Computed values

At the DFT-HSE06 level, Zn2SeO in P-4m2 shows a computed min. direct gap of 1.485 eV, a G_VRH of 34.05 GPa, an isotropic Young's modulus in the Voigt–Reuss–Hill (VRH) scheme of 90.94 GPa, a C11 of 158.1 GPa, a C12 of 65.98 GPa and a C13 of 75.69 GPa.

At the MACE-MPA-0 (machine-learned potential) level, PbGe9 in I-4m2, tetragonal shows a lowest zone-center optical phonon frequency (negative if imaginary) of 41.52 1/cm.

At the rVV10 level, C4H5N3O5 in P-1, triclinic shows a V/N of 9 A^3/atom. In the lab, it shows a volume of 9.84 Å³/atom (170 K, diffraction).

According to r²SCAN+D4, C4H21NO6 in P21/m (at 0.5 GPa) has a computed band gap of 5.1 eV.

According to DFT-HSE06, GaAlAu6Sr4 in Fmm2, orthorhombic has a computed band gap of 0.0 eV.

At the r²SCAN+SOC level, AlFe in Pm-3m, cubic (+1.6% biaxial (111) strain at constant perpendicular cell length) (remark: doubtful: the run may have ended in a false, metastable or unconverged electronic or spin state) shows an electronic density of states near the Fermi level (within about 0.2 eV) of 1.099 states/eV per atom, a maximum spin magnetic moment on a single atom of 1.994 Bohr magnetons and a largest absolute orbital contribution to an atom's magnetic moment of 0.068 Bohr magnetons. Measurements on unstrained AlFe (Pm-3m) find an ordered moment of 0 μB (for Fe).

According to optB88-vdW, ZrRb2ClBr5 in I4mm, tetragonal has a computed min. direct gap of 2.577 eV.

According to PET-MAD-S 1.6 (machine-learned potential), WO2 in I4_1/amd, tetragonal has a V/N of 11 A^3/atom. In experiments on WO2 (P21/c), the volume is 11.09 Å³/atom (diffraction).

At the DFT-HSE06 level, AlGa3In4As8 in P-4m2, tetragonal (-3% strain applied along the [110] axis) shows a V/N of 25 A^3/atom.

According to PET-OMat-S (machine-learned potential), Ta4Pd in I4/m (at 2.5 GPa) has a V/N of 17 A^3/atom.

At the DFT-r2SCAN level, Ba2LuBiAu2Te6 in C2/m shows an electron band mass of 0.33 m_0.

According to DFT-r2SCAN, SnSrSe2 in Pmc2_1, orthorhombic has a calculated density of 5.010 g/cm³, a mean nearest-neighbour (NN) spacing of 2.878 angstrom, a cell parameter a of 4.342 angstrom, a cell length b of 4.441 angstrom, a cell parameter along the c axis of 12.52 angstrom and a shortest distance between tin and a neighbouring atom of 2.774 angstrom.

At the r²SCAN+rVV10 level, B4N2PSb in Cm, monoclinic ((100) plane strained biaxially by -2%) shows a cell parameter a of 13.62 angstrom, a cell length b of 2.610 angstrom, a cell parameter along the c axis of 5.240 angstrom, a calculated density of 4.184 g/cm³, a mean nearest-neighbour (NN) spacing of 1.628 angstrom and a minimum first-shell distance around B of 1.409 angstrom.

According to PBE0@PBE, TaYO4 in P-4m2, tetragonal has a computed min. direct gap of 5.411 eV. As measured, TaYO4 (C2/c) has an optical gap of 5.0 eV (single crystal, absorption edge from Tauc plots of polarized transmittance).

According to DFT-PBEsol, GaCoGe in P4/nmm, tetragonal has a computed band gap of 0.0 eV.

According to DFT-r2SCAN, MnTiHfCa3O9 in P3m1, trigonal has a computed band gap of 2.3 eV.

At the SCAN level, Hf4N3 in R-3m, rhombohedral shows an electronic density of states near the Fermi level (within about 0.2 eV) of 0.326 states/eV per atom.

At the PET-OMat-S (machine-learned potential) level, HfGe in Pnma, orthorhombic shows an incompressibility of 123 GPa.

At the DFT-r2SCAN level, Au2PtIn3 in P4/mmm, tetragonal shows an electronic density of states near the Fermi level (within about 0.2 eV) of 0.336 states/eV per atom, a C11 of 122.0 GPa, a C12 of 87.56 GPa, a C13 of 101.5 GPa, a C33 of 162.4 GPa and a C44 of 20.81 GPa.

According to PET-OMat-S (machine-learned potential), Fe3PtNi12 in P4/mmm has a lowest zone-center optical phonon frequency (negative if imaginary) of 76.40 1/cm.

According to r²SCAN+D3(BJ), C16H6S6 in C2/c, monoclinic has a V/N of 13 A^3/atom. As measured, it has a volume of 12.73 Å³/atom (160 K, diffraction).

According to rVV10, Ti2Hf3S5Se5 in Cm, monoclinic ((010) plane strained biaxially by -3%) has an electronic density of states near the Fermi level (within about 0.4 eV) of 0.268 states/eV per atom, a strain energy of 12.39 meV/atom and a ⟨σ_∥⟩ (tension positive) of -3.005 GPa.

At the PET-MAD-S 1.6 (machine-learned potential) level, Cd3BeSeTe3 in Amm2, orthorhombic (remark: without LO-TO splitting) shows a maximum zone-center phonon frequency (no LO-TO splitting) of 426 1/cm.

According to DFT-PBEsol, BiScO4 in Cmmm, orthorhombic ((010) plane strained biaxially by +1%) has a V/N of 13 A^3/atom.

According to DFT-PBEsol, AuScCa in P-62m, hexagonal has an E_form of -0.4 eV atom⁻¹.

At the DFT-PBEsol level, SnInCu2 in Pmmn, orthorhombic (starting from the Pmmn structure) shows a Debye characteristic temperature from elastic data of 258.9 K.

According to rVV10, CF4 in C2/c (remark: without LO-TO splitting) has a maximum zone-center phonon frequency (no LO-TO splitting) of 1207 1/cm.

At the DFT-r2SCAN level, N-Nb2O5 shows a V/N of 14 A^3/atom. In the lab, Nb2O5 (C2/c) shows a volume of 11.91 Å³/atom (diffraction).

At the DFT-PBEsol level, Sn3NiEu in I4mm, tetragonal ((001) plane strained biaxially by -1.6%) shows a magnetization M of 1.4 μB per atom.

According to MS1, AgC4N3 in Ima2 (remark: doubtful) has an electron band mass of 3.63 m_0.

At the DFT-PBEsol level, Na4IrS4 in C2/m (remark: not the ground state) shows a V/N of 22 A^3/atom.

According to MACE-MPA-0 (machine-learned potential), SnHfSi4CGe5 in R3, rhombohedral (remark: doubtful: it relaxed to a cell whose proportions differ from the given one's by over 8%) has a lowest zone-center optical phonon frequency (negative if imaginary) of 29.86 1/cm.